DFT results

| formula | symmetry | case | experiment | method | remark | volume [Å³/atom] |
|---|---|---|---|---|---|---|
| Co2Ni3Cu | P4/mmm | - | - | PET-OMat-S (machine-learned potential) | - | 10.9 |
| GeMg4S3Se2 | Cm | - | - | PBEsol | - | 19.0 |
| As3SSc2Y2 | Cmmm | - | - | HISS | - | 21.9 |
| thallium copper hafnium selenide (TlCuHfSe3) | Cmcm | - | - | PET-OMAD-S (machine-learned potential) | - | 22.7 |
| intermetallic MgIr2Sn2 | P-3m1 | biaxially strained by +0.75% in the (11-20) plane | - | HISS+SOC | - | 18.5 |
| AlPS2Te2 | P1 | - | - | PBEsol | - | 27.1 |
| Cd2S4Si | I-42m | - | - | vdW-DF3-opt1 | - | 24.0 |
| AlOPZn | Pca2_1 | - | - | PBEsol | - | 15.4 |
| scandium carbide (Sc4C3) | I-43d | - | - | PBEsol | - | 13.0 |
| Ir2ZnAl | Fm-3m | - | - | OFR2 | - | 13.4 |
| gold antimonide (AuSb2) | Pnnm | - | AuSb2 (Fm-3m): volume 24.57 Å³/atom (diffraction) | r2SCAN | - | 26.5 |
| Sr3SiO | Imma | - | Sr3SiO (Pnma): volume 25.54 Å³/atom (diffraction) | HSE06 | - | 25.5 |
| niobium gallium fluoride (NbGaF6) | P312 | - | - | SevenNet-0 (machine-learned potential) | doubtful: it relaxed to a cell whose proportions differ from the given one's by over 8% | 19.0 |
| AlAsCdSe | R3m | biaxially strained by -2% in the (0001) plane | - | PET-OMat-S (machine-learned potential) | - | 25.5 |
| intermetallic BaRh2Sn | R-3m | under uniaxial strain of +0.75% in the [0001] direction | - | HSE12s | - | 24.4 |
| intermetallic YTiRh2 | P4/mmm | - | - | r2SCAN | - | 17.2 |
| SeSnTe3Ti | P3m1 | - | - | r²SCAN+rVV10 | - | 28.1 |
| intermetallic AgIn2 | R-3m | - | AgIn2 (I4/mcm): volume 22.17 Å³/atom (diffraction) | OFR2 | - | 22.4 |
| intermetallic Zr8Co2FeNi | P422 | - | - | PBEsol | - | 17.7 |
| CaHOF | R3m | +1.6% biaxial strain in the (0001) plane | - | r2SCAN | - | 14.0 |
| strontium lead oxide (SrPbO3) | C2/m | - | SrPbO3 (Pnma): volume 14.54 Å³/atom (diffraction) | r²SCAN+rVV10 | - | 16.3 |
| cesium magnesium silver selenide (CsMgAgSe2) | Cmme | - | - | vdW-DF-cx | - | 29.2 |
| lanthanum silver cadmium antimonide (LaAgCdSb2) | P3m1 | pressurized to 2 GPa | - | r2SCAN | - | 27.8 |
| S3SeSnV | P3m1 | - | - | SCAN+rVV10 | - | 20.7 |